{"formula": "CuGaI4", "sg": "I-4", "xc": "r2SCAN+rVV10", "calculated band gap [eV]": 1.90}
{"formula": "PtP2S6", "sg": "C2", "xc": "HSE", "calculated band gap [eV]": 1.87}
{"formula": "TlPb2O2Br3", "sg": "C2/m", "xc": "DD-r2SCANH with spin-orbit coupling", "calculated band gap [eV]": 2.96}
{"formula": "antifluorite K2SnCl6", "xc": "HSE", "calculated band gap [eV]": 3.72}
{"formula": "PdHfS4", "sg": "P-3m1", "xc": "HSE", "calculated band gap [eV]": 1.20}
{"formula": "Ag2ZrCl6", "sg": "R-3", "xc": "HSE", "calculated band gap [eV]": 3.92}
{"formula": "PbSn(BO3)2", "sg": "R-3", "xc": "HSE", "calculated band gap [eV]": 4.91}
{"formula": "CdTaAsO6", "sg": "P312", "xc": "HSE", "calculated band gap [eV]": 3.79}
{"formula": "Li2PdF4", "sg": "I4/m", "xc": "HSE", "calculated band gap [eV]": 4.14}
{"formula": "K2ZnTe2", "sg": "Ibam", "xc": "HSE", "calculated band gap [eV]": 2.89, "measured": "band gap 3.0 eV (powder, optical)"}
{"formula": "Li2ZnIn2O5", "sg": "Cm", "xc": "r²SCAN", "calculated band gap [eV]": 2.15}
{"formula": "AcPd2Al", "sg": "Pnma", "xc": "r²SCAN", "calculated band gap [eV]": 0.00}